Computed values

crystal & space group & experiment & theory & B$_0$ [GPa] \\
\hline
In$_2$O$_7$Zn$_4$ & No. 194 & - & r²SCAN & 151 \\
indium tellurate & No. 150 & - & r²SCAN & 165 \\
Cd$_9$O$_2$S$_7$ & No. 115 & - & r2SCAN+rVV10 & 71 \\
MgOSc$_3$ & No. 194 & - & r²SCAN & 85 \\
Al$_5$La$_5$MoO$_{18}$Sr & No. 99 & - & r²SCAN & 203 \\
Sc6Al2N & Fm-3m & - & r²SCAN & 83 \\
AsCaCdF & No. 129 & - & r2SCAN+rVV10 & 62 \\
AuInNb$_8$ & No. 99 & - & r²SCAN & 168 \\
O$_6$TeW & No. 148 & - & r2SCAN+rVV10 & 87 \\
C$_9$Rb & No. 12 & - & r²SCAN & 103 \\
Er2Ta3Ir15 & P4/mmm & - & r²SCAN & 294 \\
L12 trititanium aluminide & - & Ti3Al (P63/mmc): bulk modulus = 113 GPa & r²SCAN & 109 \\
Hf2ReAl & Fm-3m & - & r²SCAN & 170 \\
Fe$_3$Mn$_2$Si & No. 99 & - & r²SCAN & 134 \\
manganese monoboride & No. 63 & - & r²SCAN & 252 \\
Hf2InB & P63/mmc & - & r²SCAN & 109 \\
chromium diboride & No. 166 & CrB2 (P6/mmm): bulk modulus = 240.2 GPa (single crystal, 300 K, rectangular parallelepiped resonance) & r²SCAN & 281 \\
CuLaO$_3$ & No. 57 & - & r2SCAN+U & 126 \\
Ga$_3$Y & No. 221 & - & r²SCAN & 73 \\
ZrW2AlC2 & P63/mmc & - & r²SCAN & 236 \\
C$_6$F$_2$LiTa$_6$ & No. 115 & - & PBEsol & 214 \\
rhombohedral LaAlO3 & R-3c & bulk modulus = 195.8 GPa (average of Carpenter et al.'s measured elastic constants) & r²SCAN & 201 \\
AcBaFe$_2$O$_5$ & No. 123 & - & r²SCAN & 139 \\
Hg7CdGa16O32 & P-43m & - & r²SCAN & 177 \\